First-principles data

ferroelectric LiNbO3 (space group R3c) by r²SCAN (remark: without LO-TO splitting) => ω_max(Γ) 889 cm⁻¹; vs measured: LiNbO3 (R-3): highest zone-centre phonon = 738 cm⁻¹ (powder, Raman scattering)
Hf3SSe3Te2 (space group P3m1) by r²SCAN-L (remark: doubtful: it includes the strain energy of another functional's geometry) => enthalpy of formation -1.3 eV atom⁻¹
ordered In0.75Ga0.25P (space group R3m) by PBEsol => enthalpy of formation -0.2 eV atom⁻¹
ordered ZnS0.5Te0.5 (space group R3m), biaxially strained by +3% in the (10-10) plane, cell otherwise fixed by r²SCAN => E_strain 17.82 meV per atom, mean biaxial stress (tension positive) 3.817 GPa
V2MgTe4 (space group C2/m) by r²SCAN => minimum optical phonon frequency ω_min at the Γ point (imaginary modes negative) 80.70 cm⁻¹
PtV7 (space group Im-3m) by N12-SX => theoretical energy band gap 0.0 eV
InVO2 (space group R-3m) by vdW-DF-C09 => magnetic moment per atom 0.4 Bohr magnetons per atom
ordered GaI0.5Br1.5 (space group Cm) by HSE06+D3(BJ) => compression modulus 12 GPa
Cu2Sr2SSeF2 (space group P4mm) by EV93 => m_e* 0.37 m_e
Ti2PdNi3Al2 (space group P-4m2), +4.5% shear strain between [001] and [100] by r²SCAN => electronic density of states near the Fermi level (within about 0.2 eV) 0.728 states/eV per atom, E_strain 6.074 meV per atom, shear stress 3.635 GPa
MgRaPH (space group P3m1), (0001) plane strained biaxially by -0.5% by r²SCAN => out-of-plane strain ε_⊥ for the (0001) orientation 0.436 %
MgK2SiS4 (space group I-42m) by LDA (remark: doubtful: it includes the strain energy of another functional's geometry) => enthalpy of formation -1.3 eV atom⁻¹